Calculated properties

According to HISS, B1 cadmium(II) oxide (-1.2% biaxial strain parallel to (001)) has a computed minimum vertical band gap of 3.435 eV, an energy relative to the unstrained structure of 2.668 meV per atom and a mean in-plane stress (negative in compression) of -2.868 GPa. When unstrained CdO (rocksalt, Fm-3m) is measured, the smallest direct gap is 2.3 eV (optical band gap).

According to DFT-PBEsol, ordered BeMgSe₁.₅Te₀.₅ (R3m) (uniaxially strained by -1% along [1-100]) has a computed minimum vertical band gap of 0.943 eV.

At the DFT-HSE06 level, Ti₂N₂O (I4/mmm) (using the Zr₂N₂O cell parameters) shows a computed minimum vertical band gap of 2.147 eV.

At the evGW@r²SCAN level, ordered Na₀.₅Li₀.₅AuF₄ (C2/m) (+1.2% biaxial strain parallel to (001)) shows a computed minimum vertical band gap of 8.077 eV.

According to GLLB-SC, Co₃KCs₂Se₆ (C2/m) (+2.4% biaxial strain parallel to (100)) has a computed minimum vertical band gap of 1.165 eV.

At the evGW0@r²SCAN level, Sr2CdO3 (Immm) shows a computed minimum vertical band gap of 3.698 eV.

At the DFT-PBEsol level, 2H-silicon carbide (P6₃mc) (+0.75% biaxial strain parallel to (11-20)) shows a computed minimum vertical band gap of 3.834 eV. When unstrained SiC (cubic, F-43m) is measured, the smallest direct gap is 6.0 eV (300 K).

At the PBE0-1/3 level, HfSSe (P3m1) (-1.6% biaxial strain parallel to (0001)) shows a computed minimum vertical band gap of 2.921 eV.

According to RS-DDH, Al₃PAs₂ (P3m1) (external pressure of 1.5 GPa) has a computed minimum vertical band gap of 3.031 eV.

According to vdW-DF-cx, AlZn₂RbS₄ (I-42m) has a computed minimum vertical band gap of 1.407 eV.

At the DD-r²SCANH level, MgZnI2 (P63/mmc) shows a computed minimum vertical band gap of 3.893 eV.

At the DFT-HSE06 level, orthorhombic GeS (Pnma) shows a computed minimum vertical band gap of 1.750 eV. In experiments on it, the smallest direct gap is 1.59 eV (single crystal, 295 K, photoreflectance).

At the DFT-HSE06 level, ordered Ga₀.₅Al₀.₅P₀.₂₅As₀.₇₅ (Amm2) (using the Ga₂Al₂PSb₃ cell parameters) shows a computed minimum vertical band gap of 0.763 eV.

According to HISS, Tl₂H₂I₃Br (Fmm2) (-1% biaxial strain parallel to (001)) has a computed minimum vertical band gap of 2.865 eV, an energy relative to the unstrained structure of 0.549 meV per atom and a mean in-plane stress (negative in compression) of -0.272 GPa.

According to HSE06+D3(BJ), WMo3Se7Te (P3m1) (at 4.5 GPa) has a computed minimum vertical band gap of 1.745 eV.

At the r²SCAN+D3(BJ) level, HgZn4STe4 (R3m) (+0.5% uniaxial strain along [1-100]) shows a computed minimum vertical band gap of 0.243 eV.

At the DFT-r2SCAN level, LiAuTiMg (F-43m) shows a computed minimum vertical band gap of 0.782 eV.

According to DD-r²SCANH, Al₂Cd₂Se₅ (P-3m1) has a computed minimum vertical band gap of 1.867 eV.

According to mTASK, AlBN₂ (Pmc2₁) (+0.5% biaxial strain parallel to (001)) has a computed minimum vertical band gap of 6.080 eV.

At the DFT-HSE06 level, InAgCa₂Se₄ (I-42m) shows a computed minimum vertical band gap of 2.381 eV.

According to TASK, alpha-PbO2-type stannic oxide (Pbcn) (shear strain of +5.4% between the [010] and [100] directions) has a computed minimum vertical band gap of 2.999 eV. Experimentally, SnO2 (Pbcn) has a band gap of 3.74 eV (film, optical transmission).

According to DSH, ordered Mg₀.₅Zn₀.₅Se (R3m) has a computed minimum vertical band gap of 3.342 eV.

At the DFT (LDA) level, NbTlO₄ (P2/c) shows a computed minimum vertical band gap of 2.296 eV.

At the DD-r²SCANH level, BiYO3 (R-3) shows a computed minimum vertical band gap of 4.462 eV. As measured, BiYO3 (defective fluorite-type cubic, Fm-3m) has a smallest direct gap of 3.6 eV (film, spectroscopic ellipsometry and optical transmission).